crystal	space group	case	method	remark	result	measured
NbRhCoAg	Pmmm	+3% biaxial strain in the (001) plane, other dimensions held	DFT-r2SCAN	-	average distance from each atom to its closest neighbor 2.723 angstrom; smallest first-neighbour distance of silver 2.723 angstrom; maximum distance from Ag to its first-shell neighbors 2.895 angstrom	-
YGa3	Pm-3m	-	DFT-r2SCAN	-	ν$_H$ 0.259; longitudinal sound speed in the polycrystalline material 4.457 km/s; transverse wave speed c$_T$ in a polycrystalline solid 2.544 km/s; Debye temperature from elastic constants 314.6 K	-
low-cristobalite AlPO$_4$	-	-	DFT-PBE	-	ΔE$_f$ -2.63 eV atom⁻¹	AlPO4 (phase not stated): formation enthalpy -1733.8 kJ/mol (single crystal, 298 K)
Ag2GaInTe4	I-4	-	PET-OMat-S (machine-learned potential)	-	ΔE$_f$ -0.29 eV atom⁻¹	-
trigonal ReMo$_3$S$_4$Se$_4$	P3m1	at a pressure of 4 GPa	PBE+D3(BJ)	-	relative volume variation -5.769 %	-
trigonal GaInScN$_3$	P3m1	-	DFT-PBEsol	-	total (electronic + ionic) dielectric constant 47.0	-
NiAgAl6	P-6m2	-	DFT-PBE	-	theoretical E$_{gap}$ 0.00 eV	-
monoclinic BiAg$_2$PS$_4$	C2/m	-	PBEsol+D3	doubtful: it includes the strain energy of another functional's geometry	ΔE$_f$ -0.24 eV atom⁻¹	-
monoclinic GeSi$_9$C$_4$	Cm	+1.5% biaxial strain parallel to (100), zero out-of-plane strain	GFN1-xTB (tight binding)	-	density of states N(E) averaged over approximately E$_F$ ± 0.4 eV 0.082 states/eV per atom; energy relative to the unstrained structure 6.506 meV per atom; average in-plane stress (tensile positive) 4.420 GPa	-
rutile-type ZrO$_2$	-	-	MACE-MPA-0 (machine-learned potential)	-	mean atomic volume 13.3 Å³ per atom	ZrO2 (P21/c): volume 11.70 Å³/atom (diffraction)
tetragonal Nb$_2$SiC	P4/mmm	-1% isotropic strain within the (001) plane	DFT-r2SCAN	-	density of states N(E) averaged over approximately E$_F$ ± 0.2 eV 0.487 states/eV per atom; average electron speed at the Fermi level 6.190 10⁵ m/s	-
trigonal Al$_4$ScBN$_6$	P3m1	at a pressure of 1.5 GPa	DFT-PBEsol	-	relative volume variation -0.760 %	-
NbWMoSi6	Fmm2	-	PET-MAD-S 1.6 (machine-learned potential)	without LO-TO splitting	highest-frequency Γ mode without LO–TO splitting 412 1/cm	-
tetragonal Nb$_2$Hf$_3$O$_{10}$	I4/mmm	-	DFT-r2SCAN	-	theoretical density 9.305 g/cm³; average distance from each atom to its closest neighbor 2.166 angstrom; unit cell dimension a 3.552 angstrom; length of lattice vector c 24.93 angstrom; mean Nb-site bond distance (CN = 8) 2.161 angstrom	-
In2GeHfO7	Cm	-3% biaxial strain in the (001) plane	MACE-MPA-0 (machine-learned potential)	-	energy relative to the unstrained structure 17.16 meV per atom; average in-plane stress (tensile positive) -6.311 GPa	-
ZrSiC2	P3m1	-	SevenNet-0 (machine-learned potential)	-	ΔE$_f$ -0.12 eV atom⁻¹	-
trigonal Pb$_{13}$Si$_3$	P3m1	-	DFT-PBEsol	-	density of states N(E) averaged over approximately E$_F$ ± 0.4 eV 0.413 states/eV per atom	-
rhombohedral NiLaO$_3$	R$\bar{3}$c	-	DFT-PBEsol	-	mean atomic volume 11.0 Å³ per atom	volume 11.25 Å³/atom (diffraction)
tetragonal SnTi$_2$PbSe$_6$	P4/mmm	-	MACE-MPA-0 (machine-learned potential)	without LO-TO splitting	highest-frequency Γ mode without LO–TO splitting 221 1/cm	-
SnSi5	C2/m	-	DFT-PBEsol	-	mean atomic volume 22.1 Å³ per atom	-
monoclinic ZrSc$_2$BaS$_4$	C2/m	-	DFT-PBE	-	unit cell dimension a 12.09 angstrom; unit-cell edge length b 3.726 angstrom; length of lattice vector c 8.083 angstrom; theoretical density 4.131 g/cm³; average distance from each atom to its closest neighbor 2.611 angstrom; β (conventional cell) 99.51 deg	-
rhombohedral AlLaO$_3$	R$\bar{3}$c	+1.5% [11$\bar{2}$0] uniaxial strain	MACE-MPA-0 (machine-learned potential)	without LO-TO splitting	highest-frequency Γ mode without LO–TO splitting 707 1/cm	-
cubic Ti$_2$EuSrO$_6$	Fm$\bar{3}$m	at a pressure of 9 GPa	DFT-PBEsol	-	mean atomic volume 11.2 Å³ per atom	-
wurtzite SiGe	P63mc	-	DFT-PBEsol	without LO-TO splitting	highest-frequency Γ mode without LO–TO splitting 407 1/cm	Si0.5Ge0.5 (diamond-type random alloy, Fd-3m): highest zone-centre phonon 490 cm⁻¹ (film, 300 K, Raman scattering)